Computed values

Q: What does HSE06@PBE give for NbTaSrLi<sub>2</sub>O<sub>7</sub> [Cmmm]?
A: The theoretical E<sub>gap</sub> is 3.77 eV.

Task: estimate the r2SCAN result for PbHfSr<sub>2</sub>O<sub>6</sub> [C2/m].
Answer: ρ 7.700 g/cm³, mean NN distance 2.162 angstrom, length of lattice vector a 10.10 angstrom, b-axis lattice constant 5.851 angstrom, lattice parameter c 5.883 angstrom and angle between the a and c axes of the conventional cell 125.4 deg

Q: What does PBEsol give for Zr<sub>5</sub>HfC<sub>3</sub>N<sub>3</sub> [Cm]?
A: The V/N is 12.2 Å³ per atom.

Q: What does r2SCAN give for SrGaAl2Si [P-3m1] (-2% uniaxial strain along [1-100])?
A: The electronic density of states near the Fermi level (within about 0.2 eV) is 0.268 states/eV per atom, the energy relative to the unstrained structure is 1.631 meV atom⁻¹ and the uniaxial stress σ (positive in tension) is -1.210 GPa.

Task: estimate the r2SCAN result for InCu<sub>2</sub>Ag [Pm].
Answer: electronic density of states near the Fermi level (within about 0.2 eV) 0.308 states/eV per atom

Task: estimate the PBE result for nickel(IV) oxide [Fd-3m] (-3% isotropic strain within the (001) plane).
Answer: theoretical E<sub>gap</sub> 1.06 eV

Q: What does PBEsol give for Ga3InP4 [R3m]?
A: The V/N is 21.4 Å³ per atom.

Q: What does PBEsol give for ordered HfSn<sub>0.5</sub>Si<sub>0.25</sub>Ge<sub>0.25</sub>O<sub>4</sub> [P-4m2]?
A: The length of lattice vector a is 6.713 angstrom, the lattice parameter c is 6.445 angstrom, the ρ is 7.478 g/cm³ and the mean NN distance is 1.863 angstrom.

Experimentally, SrRuO3 (Pnma) has a net moment of 0.324 μB/atom (roughly, extrapolated to 0 K, by SQUID magnetometry, on a single crystal).
Task: estimate the vdW-DF-cx result for SrRuO3 [I4/mcm] (-1.2% biaxial strain in the (001) plane).
Answer: total magnetic moment per atom 0.31 μ_B/atom

Task: estimate the SevenNet-l3i5 (machine-learned potential) result for ZnAuMn<sub>2</sub> [P4/mmm] (remark: doubtful: it relaxed to a cell whose proportions differ from the given one's by over 8%).
Answer: V/N 15.7 Å³ per atom

Q: What does PET-MAD-S 1.6 (machine-learned potential) give for ferroelectric LiTaO3 [R3c] (+0.5% biaxial strain in the (0001) plane)?
A: The energy relative to the unstrained structure is 0.372 meV atom⁻¹ and the ⟨σ<sub>∥</sub>⟩ (tension positive) is 1.141 GPa.

In the lab, unstrained BN (hexagonal, P63/mmc) shows a band gap of 6.5 eV (approximate value).
Task: estimate the GW (G0W0 from PBE) result for h-boron nitride [P6<sub>3</sub>/mmc] (+1.5% isotropic strain within the (0001) plane).
Answer: theoretical E<sub>gap</sub> 4.93 eV

Q: What does PBE give for ordered AlP<sub>0.25</sub>As<sub>0.75</sub> [Amm2]?
A: The hole conductivity effective mass (directional harmonic mean) is 0.250 m₀, the Voigt–Reuss–Hill shear modulus is 41.61 GPa, the VRH Young's modulus is 104.4 GPa, the ν (Hill average) is 0.254 and the Vickers hardness (empirical model) is 6.282 GPa.

Q: What does HSE06@PBE give for ordered Hf<sub>0.75</sub>Zr<sub>0.25</sub>S<sub>2</sub> [C2/m]?
A: The theoretical E<sub>gap</sub> is 1.19 eV.

Task: estimate the non-SCC DFTB (tight binding) result for beta-cristobalite silicon dioxide [Fd-3m] (-1% isotropic strain within the (111) plane).
Answer: min. optical phonon freq. at Γ (imag. as negative) -135.4 1/cm

Q: What does r2SCAN+D3(BJ) give for ordered SnPtS<sub>3.5</sub>Se<sub>0.5</sub> [Cm] (uniaxially strained by +3% along [100], zero transverse strain)?
A: The electron effective mass m* is 0.59 m₀.

Task: estimate the r2SCAN result for HfCr2N3 [I4/mmm] (on the lattice of HfTi2N3).
Answer: total magnetic moment per atom 0.96 μ_B/atom

In the lab, Bi (R-3m) shows a volume of 35.07 Å³/atom (78 K, diffraction).
Q: What does PBEsol give for elemental bismuth-II?
A: The V/N is 32.3 Å³ per atom.

Q: What does LDA give for ordered HgS<sub>0.5</sub>Se<sub>0.5</sub> [Cm] (+2.4% isotropic strain within the (010) plane)?
A: The theoretical E<sub>gap</sub> is 0.00 eV.

Task: estimate the r2SCAN result for CrCuSr<sub>3</sub>O<sub>6</sub> [C2/c].
Answer: maximum atom-resolved spin moment 2.710 μB

Task: estimate the PW91 result for ordered PdGe<sub>0.5</sub>Si<sub>0.5</sub> [P2<sub>1</sub>/m] (+2.25% [010] uniaxial strain).
Answer: electronic density of states near the Fermi level (within about 0.2 eV) 0.273 states/eV per atom

Task: estimate the PW91 result for InAu<sub>2</sub>Ca [Fm-3m].
Answer: theoretical E<sub>gap</sub> 0.00 eV

Q: What does r2SCAN give for Mg2TlIn [F-43m]?
A: The V/N is 24.8 Å³ per atom.

Task: estimate the PBEsol result for SnZnPAs [I2<sub>1</sub>2<sub>1</sub>2<sub>1</sub>] (+1.5% [001] uniaxial strain).
Answer: energy relative to the unstrained structure 1.075 meV atom⁻¹ and uniaxial stress σ (positive in tension) 1.035 GPa